Formula	Space group	Case	Functional	Mean atomic volume [Å^3/atom]	measured
HfZrV4Mo2C6	Pm, no. 6	-	PET-OMat-S (machine-learned potential)	11	-
PtS2	P2_1/c, no. 14	-	r²SCAN+rVV10	20	PtS2 (P-3m1): volume = 18.26 Å³/atom (diffraction)
α-As2Te3	C2/m	-0.8% biaxial strain in the (100) plane	r²SCAN+D3(BJ)	29	unstrained As2Te3 (C2/m): volume = 28.35 Å³/atom (300 K, diffraction)
Cu4I3Cl	P-43m, no. 215	-1.5% (001) biaxial strain	GFN1-xTB (tight binding)	27	-
RuTiTaO6	P4_2nm, no. 102	-1% (001) biaxial strain	r2SCAN meta-GGA	11	-
Sr2HfTiO6	P4/mmm, no. 123	pressurized to 10 GPa	DFT (PBEsol)	12	-
AgZnInTe3	Cm	-	DFT-LDA	30	-
BiPb2NbO6	Amm2, no. 38	-	DFT-LDA	16	-
ZrRu6Si5	Cmmm, no. 65	-	HSE06 hybrid DFT	13	-
Rh5Ni3	Cmmm, no. 65	-	r2SCAN meta-GGA	13	-
Ta2W3Mo4	P-3m1, no. 164	-	DFT (PBEsol)	16	-
CH3Cl	P21/c	at 4 GPa	HSE06+D3(BJ)	10	-
Sn3GeO8	C222	-	r2SCAN meta-GGA	13	-
NpGe3	P4/mmm	-	DFT (PBEsol)	18	-
Ga7N3As4	R3m, no. 160	-	MACE-MPA-0 (machine-learned potential)	18	-
Sr2CaBr6	C2/m, no. 12	-	r²SCAN+D3(BJ)	34	-
Au5In2Sn2	P-3m1, no. 164	pressurized to 1 GPa	BEEF-vdW	24	-
Hf2ZrSe4Te2	Cm, no. 8	-	rev-vdW-DF2	27	-
URh2Si2	I4/mmm	-	DFT (PBEsol)	16	volume = 16.10 Å³/atom (diffraction)
Al5GaN5As	P1, no. 1	+2.4% (001) biaxial strain	r2SCAN meta-GGA	13	-
Ni2Cu	P-3m1, no. 164	+1.5% (0001) biaxial strain	DFT-LDA	11	-
BeZnSeTe	Pmm2	-3% biaxial strain in the (010) plane	DFT (PBEsol)	21	-
SnZn4SSe4	R3m, no. 160	-	r²SCAN+rVV10	20	-
LiBaOH	P4/nmm, no. 129	-	r2SCAN meta-GGA	15	-
Rh7Al	Fm-3m, no. 225	-	r2SCAN meta-GGA	14	-
BaCaMnO4	I4mm, no. 107	uniaxial [001] strain of +1.5%	HSE06 hybrid DFT	13	-
BaPtGe2	R-3m, no. 166	-	DFT (PBEsol)	23	-
W2Zr3N5	P-6m2, no. 187	-	PET-OMat-S (machine-learned potential)	11	-
Sr2MgPb3	Cm, no. 8	-	DFT (PBEsol)	32	-
NbMo7	P4/mmm, no. 123	-	MS0	16	-
Sc5BiTe4	Immm	-	DFT (PBEsol)	25	-
CsScS2	P6_3/mmc, no. 194	-	HSE06 hybrid DFT	26	-